TbRh2P2 (P4/nmm) was studied in a learned potential, at 300 K with vibrations, on a structure that the potential relaxed and DFT didn't, where its V(300 K) from an ML potential including phonons equals 15.83 Å3/atom.

Y3Tc (Pnma, orthorhombic) was studied in a learned potential, at 300 K with vibrations, on a structure that the potential relaxed and DFT didn't, where its V(300 K) from an ML potential including phonons equals 26.77 Å3/atom.

T2-W5SiB2 was studied in a learned potential, at 300 K with vibrations, on a structure that the potential relaxed and DFT didn't, where its V(300 K) from an ML potential including phonons equals 12.64 Å3/atom.

Within a learned potential, at 300 K with vibrations, on a structure that the potential relaxed and DFT didn't, Cu2P (Fm-3m, cubic) is found to have a V(300 K) from an ML potential including phonons of 13.80 Å3/atom.

V13OsSb2 (Fm-3) was studied in a learned potential, at 300 K with vibrations, on a structure that the potential relaxed and DFT didn't, where its V(300 K) from an ML potential including phonons equals 14.46 Å3/atom.

YCu3Te3 (R-3, rhombohedral) was studied in a learned potential, at 300 K with vibrations, on a structure that the potential relaxed and DFT didn't, where its V(300 K) from an ML potential including phonons equals 23.76 Å3/atom.

MoCoB4 (P-6m2) was studied in a learned potential, at 300 K with vibrations, on a structure that the potential relaxed and DFT didn't, where its V(300 K) from an ML potential including phonons equals 8.70 Å3/atom.

Co3MnO4 (Cmmm, orthorhombic) was studied in a learned potential, at 300 K with vibrations, on a structure that the potential relaxed and DFT didn't, where its V(300 K) from an ML potential including phonons equals 9.95 Å3/atom.

Li6AuZn (Fm-3m, cubic) was studied in a learned potential, at 300 K with vibrations, on a structure that the potential relaxed and DFT didn't, where its V(300 K) from an ML potential including phonons equals 16.57 Å3/atom.

Within a learned potential, at 300 K with vibrations, on a structure that the potential relaxed and DFT didn't, NaPdIn4 (Pmma, orthorhombic) is found to have a V(300 K) from an ML potential including phonons of 23.21 Å3/atom.

NiO (Fm-3m) was studied in a learned potential, at 300 K with vibrations, on a structure that the potential relaxed and DFT didn't, where its V(300 K) from an ML potential including phonons equals 9.14 Å3/atom. When it is measured, the volume is 9.11 Å³/atom (diffraction).

Al3Ge5Si2As2 (P-4m2, tetragonal) was studied in a learned potential, at 300 K with vibrations, on a structure that the potential relaxed and DFT didn't, where its V(300 K) from an ML potential including phonons equals 22.37 Å3/atom.